DFT results

ZrNbPd2Si4 [Pm, No. 6]
functional: DFT (r2SCAN)
V/N: 16 Å³ per atom

In3Ga3P5As [P3m1, No. 156], uniaxial strain ∥ [1-100]: -1%
functional: PET-MAD-S 1.6 (machine-learned potential)
V/N: 23 Å³ per atom

Sr2MnGa2O6 [R-3m, No. 166], under 5 GPa pressure
functional: DFT-PBEsol
V/N: 13 Å³ per atom

Sc2Ni2Zn [Immm, No. 71], (010) biaxial strain, ε = -2.25%
functional: DFT (r2SCAN)
V/N: 15 Å³ per atom

arsenic telluride [C2/m, No. 12]
functional: vdW-DF2
V/N: 34 Å³ per atom

SnGe5SeTe5 [Cm, No. 8]
functional: DFT-PBEsol
V/N: 26 Å³ per atom

Ti4W5 [I4/mmm], +1.2% uniaxial strain along [100]
functional: EAM (force field)
V/N: 17 Å³ per atom

HfPt2Se3Te3 [P3m1]
functional: HSE06+D3(BJ)
V/N: 22 Å³ per atom

Zr6NiSn2 [P-62m, No. 189]
functional: GAM
V/N: 22 Å³ per atom

Sc2AuIn8 [P4/mmm, No. 123]
functional: hybrid DFT (HSE06)
V/N: 23 Å³ per atom

cubic Laves phase NbCo2, uniaxial strain ∥ [001]: +3%
functional: DFT (r2SCAN)
V/N: 13 Å³ per atom
experiment: unstrained NbCo2 (Fd-3m): volume = 12.95 Å³/atom (diffraction)

V2MoO8 [Cmm2, No. 35]
functional: DFT-PBEsol
V/N: 13 Å³ per atom
experiment: volume = 13.18 Å³/atom (diffraction)

SrBi2S4 [R3m, No. 160], 10% unlike-species pairs, R3m ordering
functional: rev-vdW-DF2
V/N: 26 Å³ per atom

Ca2FeRu3Si2P2 [Ima2, No. 46]
functional: PET-OMat-S (machine-learned potential)
V/N: 16 Å³ per atom

HfAl2Ga6 [P6/mmm, No. 191]
functional: SevenNet-0 (machine-learned potential)
V/N: 18 Å³ per atom

Mg2Pb2P3As [C2, No. 5]
functional: PET-MAD-S 1.6 (machine-learned potential)
V/N: 27 Å³ per atom